Simulation summary

Task: estimate the r2SCAN result for La2O4Pd (space group Cmce).
Answer: volume 15.1 Å³/atom
Measurements on La2O4Pd (I4/mmm) find a volume of 14.82 Å³/atom (diffraction).